{"compound": "WMoS3Se", "system": "Br substituting for Se in a sheet, 1 in 6", "method": "HSE06", "computed widest gap near the Fermi level [eV]": 1.847, "computed gap between filled and empty levels [eV]": 0.000}
{"compound": "wolframite-type magnesium molybdate", "system": "point defect Te_Mo, 1 in 4", "method": "r2SCAN", "computed widest gap near the Fermi level [eV]": 2.908, "computed gap between filled and empty levels [eV]": 2.908, "experiment": "MgMoO4 (C2/m): optical gap = 4.97 eV (the energy at which the edge's Urbach tails converge, from 100 to 500 K, by optical absorption, on a single crystal)"}